hexagonal Na2TaNbTe4 [P-6m2] by r²SCAN+rVV10 -> bulk modulus B0 54 GPa
tetragonal ZnGaAlO4 [P4122] by DFT (r2SCAN) -> bulk modulus B0 205 GPa
orthorhombic Be2TeSe [Pna21] by r²SCAN+rVV10 -> bulk modulus B0 70 GPa
triclinic Hf7OsO16 [P1] by DFT (r2SCAN) -> bulk modulus B0 242 GPa
Li3LaAs2 [Pmn21] by DFT (r2SCAN) -> bulk modulus B0 45 GPa
monoclinic Pd4AuIn [C2/m] by DFT (r2SCAN) -> bulk modulus B0 164 GPa
MgZr6N8 [Fm-3m] by DFT (PBEsol) -> bulk modulus B0 243 GPa
cubic MgSe [Pa-3] by r²SCAN+rVV10 -> bulk modulus B0 51 GPa; vs expt.: MgSe (Fm-3m): bulk modulus = 62.8 GPa (powder, energy-dispersive X-ray diffraction under pressure)